First-principles data

tetragonal SrO2 (strontium peroxide) (I4/mmm), at 4 GPa | r²SCAN | V/N 13.4 Å³/atom [experiment: SrO2 (I4/mmm) at ambient pressure: volume = 13.76 Å³/atom (diffraction)]
orthorhombic Ti-Mo compound TiMo (Cmmm), +3% uniaxial strain along [001] | r²SCAN | V/N 16.0 Å³/atom
chalcopyrite-type CuN2P | LDA | V/N 9.3 Å³/atom
cubic NbP (niobium phosphide) (Fm-3m) | MACE-MPA-0 (machine-learned potential) | V/N 15.2 Å³/atom
β-potassium carbonate | PBEsol+D3(BJ) | V/N 14.6 Å³/atom [experiment: K2CO3 (P21/c): volume = 15.66 Å³/atom (diffraction)]
Ba2SrTi3O9 (Cm), +2.25% biaxial strain in the (001) plane | rigid-ion Morse (force field) (remark: doubtful) | V/N 12.8 Å³/atom
gamma-Ca2SiO4 (Pnma) | CHGNet 0.3.0 (machine-learned potential) | V/N 14.1 Å³/atom [experiment: volume = 13.72 Å³/atom (diffraction)]
rhombohedral Sc2PbSnO6 (scandium lead tin oxide) (R3) | MACE-MPA-0 (machine-learned potential) | V/N 13.5 Å³/atom
Ba2PbSnO6 (P4/mmm), -1.5% biaxial strain in the (001) plane | GGA-PBEsol | V/N 14.6 Å³/atom
tetragonal AgO (silver(II) oxide) (I41/a), +1.5% biaxial strain in the (100) plane | PET-OMAD-S+D3(BJ) (machine-learned potential) | V/N 12.7 Å³/atom [experiment: unstrained AgO (I41/a): volume = 13.31 Å³/atom (diffraction)]
Ta4MoWCo2 (P4/mmm), +0.75% biaxial strain in the (110) plane | EAM (force field) | V/N 15.9 Å³/atom
D023 zirconium trialuminide, +3% biaxial strain in the (001) plane | PET-MAD-S 1.6 (machine-learned potential) | V/N 18.0 Å³/atom [experiment: unstrained ZrAl3 (I4/mmm): volume = 17.26 Å³/atom (diffraction)]
orthorhombic PSbSiZn (I212121) | SevenNet-l3i5 (machine-learned potential) | V/N 23.2 Å³/atom
β-Ge3N4 (P63/m) | GGA-PBE | V/N 12.7 Å³/atom
trigonal Ge2Sc2Se5 (P-3m1) | rev-vdW-DF2 | V/N 23.5 Å³/atom
sellaite (magnesium fluoride), at 5 GPa | GGA-PBEsol | V/N 10.4 Å³/atom [experiment: MgF2 (P42/mnm) at ambient pressure: volume = 10.88 Å³/atom (diffraction)]
rhombohedral GeSi7 (R3) | LDA | V/N 17.9 Å³/atom
trigonal Al2AsInSb2 (P3m1), at 6 GPa | LDA | V/N 25.7 Å³/atom
CdZnO2 (P-4m2), -1% biaxial strain in the (100) plane | PET-MAD-S 1.6 (machine-learned potential) | V/N 13.7 Å³/atom
monoclinic LuScTa2O8 (lutetium scandium tantalum oxide) (Cm) | GGA-PBE | V/N 14.6 Å³/atom
cubic ScAl3N4 (scandium aluminum nitride) (P-43m) | LAK | V/N 11.5 Å³/atom
trigonal GeO8Si3 (P3) | PET-OMAD-S (machine-learned potential) | V/N 16.3 Å³/atom
monoclinic Ge2O6Sn (C2), -2% biaxial strain in the (010) plane | GGA-PBE | V/N 15.2 Å³/atom
tetragonal Ge2Si (I4/mmm) | GGA-PBE | V/N 18.7 Å³/atom